Calculated properties

With HSE06@PBE, we obtain for the tantala (110) surface [Cmmm] (film 3.7 angstroms in thickness) a calculated smallest direct gap of 4.782 eV. Experimentally, bulk Ta2O5 (Amm2) has a band gap of 4.0 eV (powder, diffuse reflectance). With PBE, we obtain for the (100) surface of CdBiS2Br [C2/m] (6.6 Å film) a calculated smallest direct gap of 0.848 eV. Calculations on a nanosheet of gallium(II) sulfide [R-3m] (1 monolayer) with PBE+D3(BJ) yield a calculated smallest direct gap of 2.607 eV. In the lab, GaS (3-layer polytype, R-3m) shows a band gap of 2.55 eV (film, room-temperature photoluminescence). With HSE06, we obtain for the TaVO5 (010) surface [P2_1/m] (film 3.7 angstroms in thickness) a calculated smallest direct gap of 3.304 eV. Calculations on diphosphorus trisulfide [P-1] with GLLB-SC yield a calculated smallest direct gap of 3.082 eV. With optB88-vdW, we obtain for a nanosheet of Mo2S3Se [C2/m] (2L) a calculated smallest direct gap of 1.581 eV. Calculations on the cristobalite silicon dioxide (001) surface [P4_12_12] (film 6.9 angstroms in thickness) with HSEsol yield a calculated smallest direct gap of 5.449 eV. Experimentally, bulk SiO2 (P42/mnm) has an optical gap of 8.75 eV (single crystal, 290 K, optical absorption threshold). With HSE06+D3(BJ)-ATM, we obtain for the In2AsSb (11-20) surface [R3m] (film 11.2 angstroms in thickness) a calculated smallest direct gap of 1.143 eV. In experiments on InAs0.50Sb0.50 (alloy, zinc blende, F-43m), the band gap is 0.11 eV (film, 5 K, magneto-infrared transmission). Calculations on the (11-20) surface of CdHgTe2 [R3m] (4.6 Å film) with PBEsol yield a calculated smallest direct gap of 1.601 eV. With HSE06@PBE, we obtain for the (010) surface of CdHgZnTe3 [Imm2] (4.6 Å film) a calculated smallest direct gap of 2.259 eV. With HSE06, we obtain for a nanosheet of HfSSe [P3m1] (3L) a calculated smallest direct gap of 2.326 eV. Calculations on the ferroelectric LN (11-20) surface (film 10.3 angstroms in thickness) with HSE06@PBE yield a calculated smallest direct gap of 5.057 eV. Experiment gives bulk LiNbO3 (R3c) a smallest direct gap of 4.0 eV (single crystal, 298 K, direct transition). With PBE, we obtain for Si3GeSn2 [Imm2] a calculated smallest direct gap of 0.235 eV. With rev-vdW-DF2, we obtain for tungsten dibromide dioxide [Pmma] a calculated smallest direct gap of 0.737 eV. Calculations on the PbCd4Se5 (100) surface [Imm2] (film 6.6 angstroms in thickness) with PBE yield a calculated smallest direct gap of 1.306 eV. Calculations on the Sc2InGaO6 (10-10) surface [P-3m1] (film 5.8 angstroms in thickness) with PBE yield a calculated smallest direct gap of 1.829 eV.